Task: estimate the B1WC result for ZnHgSeTe (P3m1).
Answer: computed Eg^dir 0.332 eV

Task: estimate the HSE06 result for ZnO2 (Pa-3) (+2% biaxial strain in the (001) plane).
Answer: computed Eg^dir 4.491 eV, E_strained − E_unstrained 5.647 meV per atom and average in-plane stress (tensile positive) 4.425 GPa

Q: What does B1WC give for PbSnSSe (R3m) (under uniaxial strain of +1.6% in the [1-100] direction)?
A: The computed Eg^dir is 0.592 eV.

Q: What does revPBE0 give for In7As2Sb5 (R3m) (ε = +1.5% along [11-20], all other strain components zero)?
A: The computed Eg^dir is 0.355 eV, the E_strained − E_unstrained is 2.021 meV per atom and the σ (uniaxial, tension positive) is 1.234 GPa.

Q: What does B3LYP give for Cs3F2Cl (P-3m1)?
A: The computed Eg^dir is 6.554 eV.

Task: estimate the DD-r2SCANH result for Sr2CdAsSb (Cmc2_1).
Answer: computed Eg^dir 1.171 eV

Task: estimate the DD-r2SCANH result for Ag2Au2SnPbO4 (C2) (+0.5% isotropic strain within the (001) plane).
Answer: computed Eg^dir 2.030 eV

Q: What does AM05 give for zinc-blende boron nitride?
A: The computed Eg^dir is 8.852 eV.
Measurements on BN (hexagonal (layered), P63/mmc) find a smallest direct gap of 6.42 eV (film, 300 K, photocurrent excitation spectroscopy).